First-principles data

ordered Ga<sub>0.5</sub>Al<sub>0.5</sub>P in R3m, +1.5% biaxial (0001) strain at constant perpendicular cell length by GFN1-xTB (tight binding) → strain-induced change in total energy 5.104 meV/atom, avg. in-plane stress (+ = tension) 2.397 GPa
TiAuZnAl in Pmmm by PBEsol → softest optical mode frequency at q = 0 (negative if unstable) 96.66 1/cm
BaRuTe in P-6m2 by r2SCAN → computed band gap 0.00 eV
ScMnFe2Co2 in Imm2 by r2SCAN → magnetic moment 1.93 μB/atom
KAg<sub>3</sub>HfSe<sub>4</sub> in P-43m by DD-r²SCANH → computed lowest direct band-gap energy E<sub>dir</sub> 3.496 eV
Ba<sub>2</sub>Zn in I4/mcm by HSE06 → formation energy from the elements -0.06 eV/atom
anatase-type ZrO<sub>2</sub> by r2SCAN → D<sub>calc</sub> 4.750 g/cm³, nearest-neighbor distance averaged over all atoms 2.073 Å, lattice constant a 4.014 Å, unit-cell edge length c 10.70 Å, shortest distance between zirconium and a neighbouring atom 2.073 Å; vs experiment: ZrO2 (phase not stated): density 5.8 g/cm³ (ceramic, 298 K)
ZnPbSn2P3Sb in P1, +1% biaxial strain in the (100) plane by GAM → volume 29.5 Å3/atom
NbCr<sub>2</sub> in I4<sub>1</sub>/amd by HSE12s → volume 13.4 Å3/atom; vs experiment: NbCr2 (Fd-3m): volume 14.13 Å³/atom (diffraction)
NaBZrO<sub>4</sub> in I-4 by MACE-MPA-0 (machine-learned potential) → softest optical mode frequency at q = 0 (negative if unstable) 119.5 1/cm
CaOs<sub>2</sub>Al<sub>3</sub> in P4/mmm by TM → formation energy from the elements -0.25 eV/atom
CuInSn in P2<sub>1</sub>/m by r²SCAN+SOC → near-Fermi-level density of states (DOS, window half-width ≈ 0.2 eV) 0.270 states/eV per atom
MgGa<sub>2</sub> in P6/mmm by PBEsol → near-Fermi-level density of states (DOS, window half-width ≈ 0.2 eV) 0.344 states/eV per atom, isotropically averaged Drude plasma energy 10.05 eV, in-plane Drude plasma frequency 9.740 eV, ħω_p,c 10.65 eV, product of resistivity and electron mean free path, averaged over directions 7.242 10⁻¹⁶ Ω m², basal-plane resistivity scaling figure of merit (ρ<sub>0λ</sub>) 7.646 10⁻¹⁶ Ω m²
Ga<sub>3</sub>AlPAs<sub>3</sub> in Pmm2 by r2SCAN → formation energy from the elements -0.52 eV/atom
Ge<sub>2</sub>Sn<sub>2</sub>S<sub>3</sub>Te in Amm2 by LDA → effective mass of electrons 0.34 mₑ
InNiBi in F-43m by LAK → near-Fermi-level density of states (DOS, window half-width ≈ 0.4 eV) 0.431 states/eV per atom
BaSiCl<sub>4</sub>F<sub>2</sub> in I4/mmm by MS-PBEl → formation energy from the elements -2.13 eV/atom
CoGa<sub>2</sub>Se<sub>4</sub> in I-42m by r2SCAN → volume 23.8 Å3/atom
KInO<sub>2</sub> in R3m by PBEsol → softest optical mode frequency at q = 0 (negative if unstable) 101.5 1/cm, lattice thermal conductivity perpendicular to the c axis at 300 K 11.82 W m-1 K-1, c-axis phonon thermal conductivity κ<sub>ph</sub> at T = 300 K 4.990 W m-1 K-1
TiNbGa<sub>2</sub>As<sub>2</sub> in P4mm by r2SCAN → near-Fermi-level density of states (DOS, window half-width ≈ 0.2 eV) 0.458 states/eV per atom
A15 Ta<sub>3</sub>Au, (001) biaxial strain, ε = -0.5% by EAM (force field) (remark: without LO-TO splitting) → highest-frequency Γ mode without LO–TO splitting 201 1/cm
Y2PdNiAl4 in Amm2 by OFR2 → near-Fermi-level density of states (DOS, window half-width ≈ 0.2 eV) 0.426 states/eV per atom
NbB<sub>3</sub> in R-3m, using the MoB<sub>3</sub> cell parameters by PBEsol → near-Fermi-level density of states (DOS, window half-width ≈ 0.2 eV) 0.412 states/eV per atom
Ti<sub>2</sub>TaMo<sub>3</sub> in Cmmm, ε_[100] = -1%, uniaxial by PBEsol (remark: without LO-TO splitting) → highest-frequency Γ mode without LO–TO splitting 259 1/cm